Simulation summary

Cd4S3Te (Pmm2) | WC (remark: doubtful) | harmonic average of the effective mass of holes over crystal directions: 0.524 m₀
3R-NbSe2 (R3m), sheet, 3 layers | r2SCAN (remark: doubtful: the result may have an error that comes from the set-up or the analysis) | vacuum work function: 5.7 eV [observed: NbSe2 (P63/mmc): work function = 5.9 eV]
hexagonal rhenium diboride, tungsten on the rhenium site (W_{Re}), 1 in 8 | PBEsol | density of states within about 0.4 eV of the Fermi energy: 0.222 states/eV per atom
Li2CdPd (Fm-3m), indium on the cadmium site (In_{Cd}), 25% In | PBE (remark: doubtful) | density of states within about 0.4 eV of the Fermi energy: 0.304 states/eV per atom
CoCu (P-6m2), (11-20) slab, 7.4 Å film | MEAM (force field) | E_surf: 1.7 J/m^2
thorium monosilicide (ThSi) (P63/mmc) | r2SCAN | lattice constant a: 5.091 Å | c: 6.035 Å
LiCuH2 (I-42d), (110) surface, 7.5 Å film | PBE | theoretical energy gap: 1.6 eV
Hf4AuZn (C2/m) | PET-OMat-S (machine-learned potential) | formation energy: -0.3 eV/atom
HfSnS4 (C2/m), 2D sheet, 1 layer | vdW-DF-cx | theoretical energy gap: 0.1 eV
RbSrCO3F, (11-20)-oriented film, about 8 Å thick, with S for the outermost O | PBEsol | ionization energy: 5.2 eV
Ta2PdS6 (C2/m), 2D sheet, 2 layers | rev-vdW-DF2 | energy of cleavage: 0.5 J/m^2
AgAl (Pm), neutral antisite aluminum on the silver sublattice (Al_{Ag}) (site 3 of 4), 32-atom cell | r2SCAN | density of states within about 0.4 eV of the Fermi energy: 0.300 states/eV per atom
SnGe2SSe2 (P3m1), (11-20) slab, 4.0 Å film | PBEsol | conduction band minimum below the vacuum level: 3.8 eV
Ti2MoIrSi4 (Pm), neutral antisite iridium on the molybdenum sublattice (Ir_{Mo}), 32-atom cell, from the pure elements | PBE | formation energy: -0.5 eV
Cd3S2Te (P-3m1), (11-20) slab, 6.0 Å film | PBE | theoretical energy gap: 0.0 eV
Si4C3Ge (Amm2), indium on the silicon site (In_{Si}) (next to 4 C), 1 in 16 | PBEsol | substitution energy E_sub: -0.1 eV